TlSb3S5 (P21/c): calculated and measured properties

### Volume
| source | value | notes |
|---|---|---|
| r2SCAN+rVV10 | 25.78 Å³/atom | calculated |
| lab | 25.59 Å³/atom | diffraction |